Ni2GaAs (Pmn21); PET-OMat-S (machine-learned potential); ΔEf -0.3 eV per atom
zinc-blende InP (F-43m); DFT-PBEsol; bulk elastic modulus 66 GPa [experiment: bulk modulus 71 GPa (from measured elastic constants)]
Hg₂SiO₄ (Fddd), neutral V_Hg defect, calculated in a cell of 28 atoms; PBE+D3(BJ); total spin magnetic moment of the cell 1.957 μB; largest on-site spin moment 0.283 μB
α-quartz silica(0001) surface, 10.9 Å thick film; PBEsol+D3; electron affinity 4.6 eV [experiment: SiO2 (amorphous): electron affinity 0.9 eV (298 K)]
Sr₂MgWO₆ (strontium magnesium tungstate) (I4/m); CHGNet 0.3.0 (machine-learned potential); atomic volume 13 A^3/atom
BaSrRuO₄ (I4mm); DFT-PBEsol; atomic volume 14 A^3/atom
Ta₂Co(101) surface (I4/mcm), 9.7 Å thick film; DFT-PBE; DOS within ~0.2 eV of EF 1.091 states/eV per atom
GaBi (gallium bismuthide) (P4/nmm), (100) face, 7.0 Å thick film; DFT-PBE; surface energy per unit area 0.4 J/m2
CoAg(112̄0) surface (P6̄m2), 9.3 Å thick film; DFT-r2SCAN; magnetic moment 0.9 μB/atom
VNbC2 (P-6m2), neutral Nb-on-V antisite, 36-atom cell; DFT-r2SCAN; DOS within ~0.4 eV of EF 0.538 states/eV per atom; spin polarization near the Fermi level 10.62 %; largest on-site spin moment 0.641 μB
InGa₂P₂Bi (P3m1), neutral Gaᵢ defect, relative to the pure elements, supercell of 24 atoms; MACE-MPA-0 (machine-learned potential); energy of formation 1.3 eV
GeSSe (P3m1), P_S defect (site 1 of 2), with 25% phosphorus; DFT (LDA); DOS within ~0.4 eV of EF 0.293 states/eV per atom